Simulation summary

[r²SCAN] B11 TiAg: cohesive energy = 3.83 eV per atom
[PBE+D3] A15 Mo3Si: bulk modulus K = 268 GPa
[optB86b-vdW] BiO(IO3) in Pca21: average volume per atom = 14.9 Å³ per atom [observed: volume = 14.96 Å³/atom (296 K, diffraction)]
[HSEsol] spinel CdCr2O4: computed minimum vertical gap between the valence and conduction bands = 4.02 eV